We ran DFT (PBE) on La<sub>2</sub>ScInO<sub>6</sub> in Fm-3m, No. 225 (remark: doubtful) and found that its hole eff. mass (directional harmonic avg.) is 0.850 m_e.
When InBP2 in P3m1 is calculated with DFT (LDA), the min. optical phonon freq. at Γ (imag. as negative) is 76.89 1/cm.
When MgAgCd<sub>2</sub> in Fm-3m, No. 225 is calculated with DFT (PBE) (remark: without LO-TO splitting), the maximum zone-center phonon frequency (no LO-TO splitting) is 190 1/cm.
We ran CHGNet 0.3.0 (machine-learned potential) on a two-dimensional crystal of ordered GaSe<sub>0.5</sub>S<sub>0.5</sub> and found that its min. optical phonon freq. at Γ (imag. as negative) is 15.83 1/cm.
We ran PW91 on cotunnite-type CaH<sub>2</sub> in Pnma, No. 62 (remark: doubtful: it includes the strain energy of another functional's geometry) and found that its E<sub>form</sub> is -0.59 eV per atom. In experiments on it, the formation enthalpy is -44.5 kcal/mol (298 K).
When SrRuO3 in Pnma is calculated with DFT (PBEsol), the distance from oxygen to the furthest atom in its first coordination sphere is 1.982 Å.
When 2H-AgInO2 in P63/mmc is calculated with MACE-MPA-0 (machine-learned potential) (remark: without LO-TO splitting), the maximum zone-center phonon frequency (no LO-TO splitting) is 552 1/cm. In experiments on AgInO2 (3-layer polytype, R-3m), the highest zone-centre phonon is 614 cm⁻¹ (powder, Raman).
We ran PET-MAD-S 1.6 (machine-learned potential) on TaWMo<sub>4</sub>P<sub>6</sub> in Pmm2, No. 25 (under biaxial strain of +1.6% in the (010) plane, other dimensions fixed) and found that its elastic strain energy is 9.605 meV atom⁻¹ and its mean biaxial stress (tension positive) is 6.414 GPa.
We ran LDA (VWN) on CoAl in R-3m, No. 166 (under biaxial strain of -1% in the (0001) plane) and found that its DOS near E<sub>F</sub> (about ±0.2 eV) is 1.007 states/eV per atom, its ⟨v<sub>F</sub>⟩ is 3.355 10⁵ m/s and its highest spin magnetic moment among all atomic sites is 0.000 μ_B.
When L10 AuAg in P4/mmm (-0.5% biaxial strain in the (100) plane) is calculated with DFT (PBE) (remark: without LO-TO splitting), the maximum zone-center phonon frequency (no LO-TO splitting) is 149 1/cm.
We ran HSE06@PBE on HfO2 in Pca21 (-3.6% biaxial strain in the (001) plane) and found that its computed smallest direct gap is 6.201 eV. Experimentally, unstrained HfO2 (monoclinic, P21/c) has a smallest direct gap of 5.61 eV (powder, 300 K, diffuse reflectance).
When Al<sub>4</sub>PSbAs<sub>2</sub> in I-4, No. 82 is calculated with GFN1-xTB (tight binding), the volume per atom is 22.3 Å3/atom.
We ran DFT (PBEsol) on HgZn<sub>5</sub>S<sub>6</sub> in P3m1, No. 156 and found that its computed band gap is 0.91 eV.
When Sr<sub>2</sub>HfZrO<sub>6</sub> in P4/mmm, No. 123 is calculated with AM05 (remark: doubtful), the hole eff. mass (directional harmonic avg.) is 1.237 m_e.
When CdFeO<sub>2</sub> in P4/mmm, No. 123 (at a pressure of 4.5 GPa) is calculated with LAK, the net magnetic moment μ is 0.94 μ_B/atom.
We ran DFT (PBE) on hcp Mg in P63/mmc (at 6 GPa) (remark: doubtful) and found that its DOS near E<sub>F</sub> (about ±0.2 eV) is 0.329 states/eV per atom.
We ran DFT (PBEsol) on K<sub>2</sub>PdCl<sub>4</sub> in P4/mmm, No. 123 and found that its lattice parameter a is 6.988 Å, its lattice constant c is 4.094 Å, its crystallographic density D<sub>x</sub> is 2.712 g/cm^3 and its average nearest-neighbor distance is 2.555 Å. As measured, it has a = 7.075, c = 4.112 Å (single crystal, X-ray diffraction) and a density of 2.67 g/cm³ (flotation).
When SnGe4SeTe4 in Cm (+2% biaxial strain in the (010) plane, other dimensions held) is calculated with GLLB-SC, the computed smallest direct gap is 0.918 eV.
We ran DFT (PBE) on K5RbS6 in Amm2 and found that its min. optical phonon freq. at Γ (imag. as negative) is 67.48 1/cm and its orientationally averaged electronic relative permittivity ε<sub>r</sub>,∞ is 3.066.
We ran WC on AuTe2I in Pmma, no. 51 and found that its computed band gap is 0.00 eV.
We ran DFT (PBEsol) on ordered In<sub>0.5</sub>Ga<sub>0.5</sub>Se in I222, No. 23 (+1% [010] uniaxial strain) and found that its elastic strain energy is 0.255 meV atom⁻¹ and its uniaxial stress (tension positive) is 0.402 GPa.
We ran DFT (PBEsol) on PtNi<sub>3</sub>GeSi<sub>3</sub> in Pm, No. 6 and found that its lattice parameter a is 5.234 Å, its unit-cell edge length b is 3.448 Å, its lattice constant c is 5.741 Å, its crystallographic density D<sub>x</sub> is 8.463 g/cm^3, its average nearest-neighbor distance is 2.320 Å and its lattice parameter β (conventional cell) is 90.16 °.
When wurtzite AlN (under biaxial strain of -1.6% in the (10-10) plane) is calculated with DFT (PBEsol), the min. optical phonon freq. at Γ (imag. as negative) is 234.6 1/cm and the orientationally averaged electronic relative permittivity ε<sub>r</sub>,∞ is 4.527. As measured, unstrained AlN (P63mc) has an electronic permittivity of 4.6.
We ran HSEsol on a two-dimensional crystal of BAs and found that its computed smallest direct gap is 1.163 eV.
We ran r2SCAN+D3(BJ) on LuS in P6<sub>3</sub>mc, No. 186 and found that its volume per atom is 25.4 Å3/atom. Experiment gives LuS (Fm-3m) a volume of 18.82 Å³/atom (diffraction).
We ran EAM (force field) on Fe2Pt3PdNi2 in Pmm2 (-0.8% uniaxial strain along [001]) and found that its volume per atom is 12.8 Å3/atom.
We ran PET-OMat-S (machine-learned potential) on D022 NbAl<sub>3</sub> (under +0.75% shear between [110] and [001]) (remark: without LO-TO splitting) and found that its maximum zone-center phonon frequency (no LO-TO splitting) is 351 1/cm.
When Ba<sub>2</sub>BiTaO<sub>6</sub> in R-3, No. 148 is calculated with DFT (r2SCAN), the computed band gap is 2.88 eV. Measurements on Ba2BiTaO6 (R-3) find a band gap of 3.2 eV (film, 40 nm, optical absorption).
We ran PET-OMAD-S+D3(BJ) (machine-learned potential) on MoSTe in P-3m1, No. 164 (under biaxial strain of +1.5% in the (0001) plane) and found that its volume per atom is 19.8 Å3/atom.
We ran DFT (PBE) on Fe<sub>5</sub>Ni<sub>2</sub> in C2/m, No. 12 (under biaxial strain of +1.2% in the (001) plane) and found that its volume per atom is 11.7 Å3/atom.
When SnHfS2Se2 in P-3m1 is calculated with PBE+D3(BJ), the volume per atom is 23.3 Å3/atom.
We ran PBE+D3(BJ) on Zn<sub>2</sub>Sb<sub>2</sub>Te<sub>5</sub> in P-3m1, No. 164 and found that its computed band gap is 0.00 eV.